DFT results

[r2SCAN+rVV10] ScInSe₂ (space group R-3m, rhombohedral): formation energy per atom = -1.36 eV per atom
[PBE] LaOsI (space group P-3m1, trigonal), compare: mixture: volume per atom (PBE) = 34.77 Å³/atom, GGA-PBE formation energy E_form = -0.804 eV per atom
[r²SCAN] Mg₃ZrAu₄ (space group Im-3m, cubic): formation energy per atom = -0.55 eV per atom
[r²SCAN] MnGa₂Se₄ (space group I-42m, tetragonal): volume per atom = 24.9 Å³/atom; vs measured: MnGa2Se4 (I-4): volume 24.76 Å³/atom (diffraction)
[r2SCAN+U] Na2CrTiO4 (space group C2/m): calculated bandgap energy = 1.17 eV
[r²SCAN] TiTa₃SiB (space group Aem2, orthorhombic): formation energy per atom = -0.59 eV per atom
[r2SCAN+U] Li3CoFe2O6 (space group C2/m): density = 4.40 g/cc
[r2SCAN+U] Ba₃Mn₂O₈ (space group R-3m, rhombohedral): formation energy per atom = -2.46 eV per atom